Computed values

We ran CHGNet 0.3.0 (machine-learned potential) on CaVO2Se (space group Amm2) and found that its lowest zone-center optical phonon frequency (negative if imaginary) is -330.6 cm-1.

When Mo (Im-3m) at ambient pressure is measured, the volume is 15.57 Å³/atom (diffraction). We ran MEAM (force field) on molybdenum (10 GPa) and found that its volume per atom is 15.0 Å3/atom.

When scandium aluminum nitride (Sc5Al2N7) (space group R-3m, no. 166) (biaxial ε∥ = +1.5%, (0001) plane) is calculated with PBE, the unit cell dimension a is 3.161 angstrom, the length of lattice vector c is 53.04 angstrom, the density is 4.090 g cm⁻³, the mean nearest-neighbor separation is 2.211 angstrom, the shortest N–neighbor distance in the first coordination shell is 2.143 angstrom and the longest N–neighbour distance in the first coordination sphere is 2.248 angstrom.

We ran r2SCAN on In4Ga2PAs5 (space group C2) (remark: doubtful: it includes the strain energy of another functional's geometry) and found that its heat of formation is -0.40 eV/atom.

When SrCdF4 (space group P4/mmm) is calculated with PBE, the single-crystal elastic constant C33 is 140.2 GPa, the single-crystal elastic constant C44 is 8.74 GPa, the Poisson's ratio (Voigt–Reuss–Hill average) is 0.378, the isotropic aggregate VP is 4.604 km/s, the polycrystalline transverse sound velocity is 2.041 km/s and the Debye temperature (elastic) is 276.4 K.

In experiments on SiC (3C, F-43m), the smallest direct gap is 6.0 eV (298 K). We ran GLLB-SC on 4H-silicon carbide (space group P63mc, no. 186) and found that its calculated min. direct gap is 4.728 eV.

When WSiAs (space group P4/nmm, no. 129) (at the lattice parameters of TaSiAs) is calculated with PBE, the lowest zone-center optical phonon frequency (negative if imaginary) is 101.6 cm-1.

When silver tantalum niobium oxide (Ag2TaNbO6) (space group R-3, no. 148) is calculated with MACE-MPA-0+D3(BJ) (machine-learned potential) (remark: without LO-TO splitting), the highest phonon wavenumber at q = 0 (without LO–TO splitting) is 886 cm-1.

We ran PET-MAD-S 1.6 (machine-learned potential) on intermetallic ZrZn3 (space group Fm-3m, no. 225) (remark: without LO-TO splitting) and found that its highest phonon wavenumber at q = 0 (without LO–TO splitting) is 205 cm-1.

When Zn2SSe (space group P3m1, no. 156) is calculated with AM05, the effective mass of electrons is 0.14 m0.

When CdAl2S4 (I-4) is measured, the band gap is 4.2 eV (tetragonal, approximate). When thiogallate-type cadmium thioaluminate is calculated with PBE0@PBE, the calculated min. direct gap is 4.631 eV.

When SrCaTi2O6 (space group I-42m) (-1.2% biaxial strain in the (001) plane) is calculated with PBEsol (remark: without LO-TO splitting), the highest phonon wavenumber at q = 0 (without LO–TO splitting) is 828 cm-1.

We ran LAK on a nanosheet of Sn2STe (strained +1% along both in-plane axes) and found that its CBM depth below vacuum is 3.29 eV.

When thallium niobium oxide (TlNbO4) (space group Cmmm, no. 65) is calculated with PBE, the calculated electronic band gap is 1.47 eV.

We ran HSE06@PBE on a nanosheet of tin disulfide and found that its ionisation energy is 7.31 eV.

We ran PET-OMAD-S (machine-learned potential) on In2B2PSb3 (space group P3m1, no. 156) and found that its Voigt–Reuss–Hill shear modulus is 29.21 GPa, its E_Hill is 76.26 GPa, its single-crystal elastic constant C11 is 93.59 GPa, its single-crystal elastic constant C12 is 37.30 GPa, its single-crystal elastic constant C13 is 48.90 GPa and its single-crystal elastic constant C33 is 149.3 GPa.